DFT results

Q: What does r2SCAN+rVV10 give for In2 Te5 (space group I4/m) (at 300 kelvin)?
A: The lattice thermal conductivity κL is 2.5 W/(m·K), the monoisotopic lattice thermal conductivity is 2.5 W/(m·K), the phonon thermal conductivity for a grain size of 100 nm is 1.6 W/(m·K), the thermal diffusivity of the lattice is 2.1 mm²/s, the heat capacity at constant volume (Cv) is 1.17 MJ/(m³ K) and the heat-capacity-weighted mean anharmonic linewidth relative to frequency (%) is 1.7.
Experimentally, In2 Te5 (C2/c) has a thermal conductivity of 0.916 W/(m K) (in the basal plane, 300 K, less the electrons' part, PPMS two-probe thermal transport).

Task: estimate the DFT-r2SCAN result for Fe3 Sb2 Ti2 (space group R3m) (at 300 kelvin).
Answer: lattice contribution to the thermal conductivity along a within one grain of size 100 nm 6.9 W/(m·K), intragrain lattice thermal conductivity along b for a grain size of 100 nm 6.9 W/(m·K) and c-axis κph within one 100 nm crystallite 6.2 W/(m·K)

Task: estimate the r2SCAN+U result for Cr1 F6 Mg1 (space group R3̄) (at 300 kelvin).
Answer: 3rd-order/2nd-order force ratio in percent for thermal displacements with classical statistics 18, four-phonon share of heat-carrying phonon scattering in per cent 13 and percent of lattice heat conduction due to interband phonon tunneling 7

Task: estimate the HSE06 + spin-orbit coupling result for p-type transport in Cd2 O5 U1 (space group C2/c).
Answer: Seebeck coefficient α for a doping density of 1e+18/cm³ at 600 K 747 μV K⁻¹, Seebeck coefficient α for a doping density of 1e+19/cm³ at 600 K 549 μV K⁻¹, Seebeck coefficient α for a doping density of 1e+20/cm³ at 600 K 351 μV K⁻¹ and Seebeck coefficient α for a doping density of 1e+21/cm³ at 600 K 152 μV K⁻¹

Q: What does HSE06 + spin-orbit coupling give for Ca1 N2 O1 W1 (space group P1)?
A: The undoped electrical conductivity over relaxation time along the best-conducting direction at 900 K is 0.00069 ×10¹⁸ per Ω m s, the undoped σ/τ along the second-best conducting axis at 900 K is 0.00038 ×10¹⁸ per Ω m s and the smallest principal value of intrinsic σ/τ at 900 K is 0.00026 ×10¹⁸ per Ω m s.

Q: What does HSE06 + spin-orbit coupling give for p-type transport in weberite-type Ag₂Te₂O₇ (remark: The holes are so heavy that they may hop rather than move in bands, which the calculation assumes)?
A: The Seebeck coefficient α for a doping density of 1e+18/cm³ at 600 K is -192 μV K⁻¹, the Seebeck coefficient α for a doping density of 1e+19/cm³ at 600 K is 565 μV K⁻¹, the Seebeck coefficient α for a doping density of 1e+20/cm³ at 600 K is 406 μV K⁻¹ and the Seebeck coefficient α for a doping density of 1e+21/cm³ at 600 K is 209 μV K⁻¹.

Q: What does r2SCAN + spin-orbit coupling give for p-type transport in Cl2 Hg3 Te2 (space group I2₁3)?
A: The maximum S²σ/τ at room temperature is 28 ×10¹⁰ W/(m K² s), the maximum S²σ/τ at 600 K is 36 ×10¹⁰ W/(m K² s) and the maximum S²σ/τ at 900 K is 37 ×10¹⁰ W/(m K² s).

Task: estimate the HSE06 + spin-orbit coupling result for Ca3 H2 Sn1 (space group Cmcm).
Answer: intrinsic Seebeck coefficient at room temperature -231 μV K⁻¹, intrinsic Seebeck coefficient at 600 K -206 μV K⁻¹ and intrinsic Seebeck coefficient at 900 K -199 μV K⁻¹

Task: estimate the DFT-r2SCAN result for La2 O5 Pt2 (space group P4₂/m).
Answer: electronic part of the relative permittivity (εel) 6.58, phonon contribution to the static permittivity 12.2, refractive index n 2.56, Δn 0.287, R (below Eg) 0.193 and clamped-ion polarisability 19.8 Å³ per formula unit

Q: What does r2SCAN+U give for Ba2 H6 Mn1 O6 (space group P2₁/c)?
A: The root mean square displacement (RMSD) of Ba along the crystallographic a axis at 298 K is 0.112 Å, the rms displacement u_rms of Ba along [010] at T = 298 K is 0.109 Å, the u_rms,∥c(Ba, 298 K) is 0.109 Å, the root mean square displacement (RMSD) of Mn along the crystallographic a axis at 298 K is 0.110 Å, the rms displacement u_rms of Mn along [010] at T = 298 K is 0.109 Å and the u_rms,∥c(Mn, 298 K) is 0.105 Å.

Q: What does r2SCAN+U give for Ba3 Hf1 O9 V2 (space group C2) (at 300 kelvin)?
A: The lattice thermal conductivity (κl) along [100] is 5.0 W/(m·K), the lattice thermal conductivity along [010] is 5.1 W/(m·K) and the κph ∥ c is 5.0 W/(m·K).

Q: What does HSE06 + spin-orbit coupling give for electron carriers in Ga4 Li1 Y1 (space group P6̄m2)?
A: The Seebeck coefficient α for a doping density of 1e+18/cm³ at 600 K is -25 μV K⁻¹, the Seebeck coefficient α for a doping density of 1e+19/cm³ at 600 K is -26 μV K⁻¹, the Seebeck coefficient α for a doping density of 1e+20/cm³ at 600 K is -29 μV K⁻¹ and the Seebeck coefficient α for a doping density of 1e+21/cm³ at 600 K is -48 μV K⁻¹.